tantalum niobium oxide TaNbO₅ (No. 31), -1.5% biaxial strain in the (010) plane / HSE06@PBE / calculated energy band gap: 4.22 eV
ordered In₀.₆Ga₀.₄N (No. 160) / r²SCAN+SOC / calculated smallest direct gap: 0.219 eV
zirconium tantalum carbide ZrTaC₂ (No. 123) / optB86b-vdW / Debye temperature from elastic constants: 642.3 K
cubic perovskite HfSrO₃ / HSE06@PBE / calculated energy band gap: 5.55 eV [measured: band gap 6.1 eV (cubic perovskite)]
MoN (P63/mmc), -0.8% biaxial strain in the (10-10) plane / DFT-PBE / cell volume per atom: 10.0 Å³/atom [measured: unstrained MoN (P63mc): volume 10.01 Å³/atom (diffraction)]
NbTiO4 (P4/mmm) / PBE+U / net magnetic moment μ: 0.17 Bohr magnetons per atom
intermetallic PdAu₃ (No. 12) / SevenNet-l3i5 (machine-learned potential) / cell volume per atom: 17.4 Å³/atom
ordered In₀.₇₅Ga₀.₂₅P₀.₅As₀.₅ (No. 160) / DFT-PBE / compression modulus: 56 GPa
ordered WS₁.₂₅Se₀.₇₅ (No. 8), -1% uniaxial strain along [001] / DFT-PBEsol / calculated smallest direct gap: 1.115 eV
rubidium potassium chloride RbK₅Cl₆ (No. 12), +0.75% biaxial strain in the (100) plane / DFT-PBEsol / longest Cl–neighbour distance in the first coordination sphere: 3.222 angstrom / strain component in the direction normal to (100): -0.808 %
ZrGeO₄ (No. 31), +1.5% biaxial strain in the (100) plane / PET-OMAD-S (machine-learned potential) / cell volume per atom: 11.3 Å³/atom [measured: unstrained ZrGeO4 (I41/a): volume 10.41 Å³/atom (diffraction)]
ordered Mg₀.₇₅Zn₀.₂₅O (No. 123) / DFT-r2SCAN (remark: without LO-TO splitting) / highest-frequency Γ mode without LO–TO splitting: 622 cm^-1
T1-phase NbNaO₃, on the lattice of AgNbO3 / DFT-PBE / calculated smallest direct gap: 1.785 eV [measured: unstrained NbNaO3 (Pbcm): smallest direct gap 4.45 eV (295 K, spectroscopic ellipsometry)]
AlBN₂ (No. 156) / BLYP / average high-frequency dielectric constant: 4.705 / mean long-wavelength refractive index: 2.169 / linear birefringence (e-ray index minus o-ray index): -0.005
LuAuSn (F-43m), +0.8% uniaxial strain along [001] / PW91 / N(E) within ~0.2 eV of EF: 0.078 states/eV per atom
La₄S₅O (No. 8), -1.2% biaxial strain in the (001) plane / SevenNet-0+D3(BJ) (machine-learned potential) / cell volume per atom: 24.8 Å³/atom